Task: estimate the PET-OMat-S (machine-learned potential) result for YTaN$_{2}$O (Pmc2$_{1}$, No. 26) (remark: without LO-TO splitting).
Answer: highest zone-center phonon frequency 910 cm-1

Q: What does PET-OMat-S (machine-learned potential) give for InGa$_{2}$BSb$_{3}$P (Cm, No. 8) (remark: without LO-TO splitting)?
A: The highest zone-center phonon frequency is 562 cm-1.

Task: estimate the GGA-PBEsol result for TaInF$_{6}$ (Fm-3m, No. 225) (remark: without LO-TO splitting).
Answer: highest zone-center phonon frequency 678 cm-1

Q: What does EAM (force field) give for Au3Cu (Pm-3m) (+1% biaxial strain in the (110) plane) (remark: without LO-TO splitting)?
A: The highest zone-center phonon frequency is 173 cm-1.

Task: estimate the GFN1-xTB (tight binding) result for GeSi$_{5}$C$_{2}$ (Pmm2, No. 25) (under uniaxial strain of +3.6% in the [100] direction) (remark: without LO-TO splitting).
Answer: highest zone-center phonon frequency 541 cm-1

Q: What does HISS give for α-stannous sulfide ((001) in-plane biaxial strain of -1.5%) (remark: without LO-TO splitting)?
A: The highest zone-center phonon frequency is 312 cm-1.

Q: What does r²SCAN give for Na2Pd3O4 (Immm) (+2% uniaxial strain along [001], other dimensions held) (remark: without LO-TO splitting)?
A: The highest zone-center phonon frequency is 571 cm-1.

Q: What does GGA-PBEsol give for In3AlSbAs3 (Pmm2) (at 2 GPa) (remark: without LO-TO splitting)?
A: The highest zone-center phonon frequency is 340 cm-1.

Q: What does GGA-PBEsol give for YLuV$_{2}$O$_{8}$ (I-4m2, No. 119) (remark: without LO-TO splitting)?
A: The highest zone-center phonon frequency is 906 cm-1.

Q: What does GGA-PBEsol give for ScIrGa$_{2}$ (Cmcm, No. 63) (pressure: 1.5 GPa) (remark: without LO-TO splitting)?
A: The highest zone-center phonon frequency is 240 cm-1.

Task: estimate the r²SCAN result for Mg$_{2}$ZnCdPt$_{2}$O$_{8}$ (Imm2, No. 44) (under uniaxial strain of -1% in the [010] direction) (remark: without LO-TO splitting).
Answer: highest zone-center phonon frequency 690 cm-1

Task: estimate the PET-OMat-S (machine-learned potential) result for Mo$_{3}$B$_{4}$ (Immm, No. 71) (remark: without LO-TO splitting).
Answer: highest zone-center phonon frequency 750 cm-1

Task: estimate the PBEsol+D3(BJ) result for HSbS$_{2}$ (C2/m, No. 12) (remark: without LO-TO splitting).
Answer: highest zone-center phonon frequency 2394 cm-1

Q: What does r²SCAN give for stannic fluoride (I4$_{1}$md, No. 109) (remark: without LO-TO splitting)?
A: The highest zone-center phonon frequency is 655 cm-1.

Q: What does r²SCAN give for TiO2(B) (C2/m) (+1% uniaxial strain along [010], other dimensions held) (remark: without LO-TO splitting)?
A: The highest zone-center phonon frequency is 841 cm-1.
When TiO2 (C2/m) is measured, the highest zone-centre phonon is 857 cm⁻¹ (nanostructure, Raman spectroscopy).

Task: estimate the GGA-PBEsol result for CsI2 (C2/m) (remark: without LO-TO splitting).
Answer: highest zone-center phonon frequency 159 cm-1

Task: estimate the GGA-PBEsol result for MgRhPtAu (Pmmm, No. 47) (remark: without LO-TO splitting).
Answer: highest zone-center phonon frequency 277 cm-1

Q: What does r²SCAN give for Ta$_{10}$MoW (C2/m, No. 12) ((001) in-plane biaxial strain of -1.5%) (remark: without LO-TO splitting)?
A: The highest zone-center phonon frequency is 206 cm-1.

Task: estimate the r²SCAN result for InSnSb (P3m1, No. 156) (remark: without LO-TO splitting).
Answer: highest zone-center phonon frequency 125 cm-1

Q: What does PET-OMAD-S (machine-learned potential) give for MgZrRu$_{4}$ (F-43m, No. 216) (remark: without LO-TO splitting)?
A: The highest zone-center phonon frequency is 302 cm-1.

Task: estimate the SOGGA result for sphalerite zinc monoselenide (under uniaxial strain of -1.5% in the [001] direction) (remark: without LO-TO splitting).
Answer: highest zone-center phonon frequency 215 cm-1
As measured, unstrained ZnSe (zinc blende, F-43m) has a highest zone-centre phonon of 205 cm⁻¹ (powder, 300 K, Raman scattering).

Task: estimate the GGA-PBEsol result for Cu$_{2}$CdSiS$_{2}$Te$_{2}$ (C2, No. 5) (remark: without LO-TO splitting).
Answer: highest zone-center phonon frequency 459 cm-1

Q: What does HSE give for V$_{2}$Ni (Fmmm, No. 69) ((010) in-plane biaxial strain of +1%) (remark: without LO-TO splitting)?
A: The highest zone-center phonon frequency is 304 cm-1.

Task: estimate the HSE result for Al$_{4}$HfTiO$_{10}$ (Amm2, No. 38) (remark: without LO-TO splitting).
Answer: highest zone-center phonon frequency 885 cm-1

Q: What does rVV10 give for Zr2PbGeS6Se2 (Cm) (at 1.5 GPa) (remark: without LO-TO splitting)?
A: The highest zone-center phonon frequency is 494 cm-1.

Task: estimate the HSE result for Na4AuBr3 (Cmmm) (remark: without LO-TO splitting).
Answer: highest zone-center phonon frequency 197 cm-1

Task: estimate the r²SCAN result for La$_{2}$PdZnAs$_{2}$O$_{2}$ (P-4m2, No. 115) (under uniaxial strain of +0.8% in the [100] direction) (remark: without LO-TO splitting).
Answer: highest zone-center phonon frequency 415 cm-1

Task: estimate the r²SCAN+D3(BJ) result for Sb4Se4BrCl3 (P3m1) (-2.4% uniaxial strain along [1-100]) (remark: without LO-TO splitting).
Answer: highest zone-center phonon frequency 228 cm-1

Task: estimate the HSEsol result for ZnCo$_{2}$In (P4/mmm, No. 123) (remark: without LO-TO splitting).
Answer: highest zone-center phonon frequency 292 cm-1

Q: What does GGA-PBEsol give for Fe$_{6}$SnSi (P4/mmm, No. 123) (remark: without LO-TO splitting)?
A: The highest zone-center phonon frequency is 344 cm-1.

Q: What does GGA-PBEsol give for Zr2AgAs4 (P-4m2) (remark: without LO-TO splitting)?
A: The highest zone-center phonon frequency is 234 cm-1.

Task: estimate the GGA-PBEsol result for Sc$_{2}$CS (I-42d, No. 122) (remark: without LO-TO splitting).
Answer: highest zone-center phonon frequency 624 cm-1